| formula | symmetry | case | method | result | measured |
|---|---|---|---|---|---|
| zinc-blende manganese mononitride | - | S_N, substitution level 1/16 | PBEsol | lattice parameter a 4.256 angstrom; mean dopant-site bond length (CN = 4) 2.182 angstrom; ΔV/V (per-atom volumes) 3.614 % | - |
| WMoS4 | P-3m1 | Re substituting for Mo, 1 in 8 | PBE+D3(BJ) | lattice parameter a 3.150 angstrom; unit cell dimension c 24.18 angstrom; mean dopant-site bond length (CN = 6) 2.391 angstrom; ΔV/V (per-atom volumes) -0.341 % | - |
| SnFeAs | Pmn21 | - | PBEsol | lattice parameter a 2.996 angstrom; b-axis lattice constant 5.718 angstrom; unit cell dimension c 6.078 angstrom; volumetric mass density 7.957 g cm⁻³; nearest-neighbor distance averaged over all atoms 2.391 angstrom; smallest interatomic separation 2.284 angstrom | - |
| Zr2N | P42/mnm | - | PBEsol | lattice parameter a 5.370 angstrom; unit cell dimension c 3.275 angstrom | - |
| carbon (C) | - | sheet, at an in-plane biaxial strain of +3.2% | PBEsol | lattice parameter a 2.541 angstrom; geometric thickness (center to center of the outermost atoms) 0.000 angstrom | - |
| WSSe | R3m | - | PBE+D3(BJ) | lattice parameter a 3.218 angstrom; unit cell dimension c 18.53 angstrom; volumetric mass density 8.840 g cm⁻³; nearest-neighbor distance averaged over all atoms 2.451 angstrom; average distance between W and its 6 nearest neighbours 2.471 angstrom | - |
| Ni2LaSi | R-3m | - | r2SCAN | lattice parameter a 3.987 angstrom; unit cell dimension c 15.10 angstrom; volumetric mass density 6.815 g cm⁻³; nearest-neighbor distance averaged over all atoms 2.509 angstrom; smallest interatomic separation 2.349 angstrom | a = 4.026, c = 15.066 Å (293 K, diffraction) |
| GeSi4C | P3m1 | As_Ge, at a (0001) biaxial strain of -2% (ordered structure's axes), site fraction 1/4 | PBEsol | lattice parameter a 3.540 angstrom; unit cell dimension c 9.128 angstrom; mean dopant-site bond length (CN = 4) 2.342 angstrom; ΔV/V (per-atom volumes) -0.261 % | - |
| ordered Hf0.75Zr0.25O2 | P-4m2 | Si_Hf (site 2 of 2), 8.33% Si doping | PBEsol | lattice parameter a 3.563 angstrom; unit cell dimension c 10.27 angstrom; mean dopant-site bond length (CN = 4) 1.693 angstrom; ΔV/V (per-atom volumes) -1.103 % | - |
| Al2BAs3 | P3m1 | - | PBEsol | lattice parameter a 3.801 angstrom; unit cell dimension c 9.510 angstrom; volumetric mass density 4.040 g cm⁻³; nearest-neighbor distance averaged over all atoms 2.267 angstrom; smallest interatomic separation 2.073 angstrom | - |
| ordered In0.25Ga0.75Se | P21/m | Hg_In, substitution level 1/4 | PBE+D3(BJ) | lattice parameter a 6.688 angstrom; b-axis lattice constant 3.842 angstrom; unit cell dimension c 15.88 angstrom; mean dopant-site bond length (CN = 4) 2.638 angstrom; ΔV/V (per-atom volumes) -0.893 % | - |
| copper dialuminide (CuAl2) | I4/mmm | Pt_Cu, substitution level 1/9 | PBE+D3(BJ) | lattice parameter a 2.747 angstrom; unit cell dimension c 11.23 angstrom; mean dopant-site bond length (CN = 12) 2.681 angstrom; ΔV/V (per-atom volumes) 0.746 % | - |